First-principles data

When ZnIr2YLa [Pmmn] (at 4.5 gigapascals) is calculated with DFT (r2SCAN), the V/N is 20.3 Å^3/atom.

When In3Ga4AlP8 [Pm] is calculated with DFT (r2SCAN), the V/N is 22.3 Å^3/atom.

We ran DFT-PBEsol on SnLa3O2 [I4/mmm] and found that its V/N is 22.9 Å^3/atom.

When SnZnTl2Se4 [I-42m] is calculated with DFT (LDA), the V/N is 24.9 Å^3/atom.

When RhBaSO6 [P312] is calculated with DFT (r2SCAN), the V/N is 13.4 Å^3/atom.

We ran DFT (r2SCAN) on CrCs2ClBr5 [I4mm] ((001) in-plane biaxial strain of +1.2%) and found that its V/N is 33.6 Å^3/atom.

We ran DFT (LDA) on GeSnO2Cl2 [P4mm] and found that its V/N is 15.8 Å^3/atom.

When C5H3BrN2Te2 [P1] (at 4 GPa) is calculated with r²SCAN+D3(BJ)-ATM, the V/N is 13.8 Å^3/atom.

We ran DFT-PBEsol on PbCaSrBaSe4 [P-1] (ordered P-1 structure) (remark: doubtful: it relaxed to a cell whose proportions differ from the given one's by over 8%) and found that its V/N is 29.7 Å^3/atom.

We ran rev-vdW-DF2 on tungsten disulfide [R-3m] and found that its V/N is 17.7 Å^3/atom. Experiment gives WS2 (R3m) a volume of 17.74 Å³/atom (diffraction).

When cadmium selenide [P4_2/mnm] ((100) in-plane biaxial strain of +1.5%) is calculated with DFT (r2SCAN), the V/N is 29.7 Å^3/atom. When unstrained CdSe (P63mc) is measured, the volume is 28.05 Å³/atom (diffraction).

When Ga4ScY3O12 [Pm] is calculated with DFT (r2SCAN), the V/N is 10.7 Å^3/atom.

When ZrHf3Se3Te5 [P3m1] is calculated with optPBE-vdW, the V/N is 29.9 Å^3/atom.

When Fe2AgSbTe4 [Aem2] ((001) in-plane biaxial strain of +2.4%) is calculated with SevenNet-0 (machine-learned potential), the V/N is 31.3 Å^3/atom.

We ran DFT (r2SCAN) on Cd4HgO5 [C2/m] (+1.2% biaxial strain in the (001) plane) and found that its V/N is 13.6 Å^3/atom.

When Eu2O2Se [P-3m1] (uniaxial strain ∥ [11-20]: +4.5%) is calculated with DFT-PBEsol, the V/N is 18.3 Å^3/atom.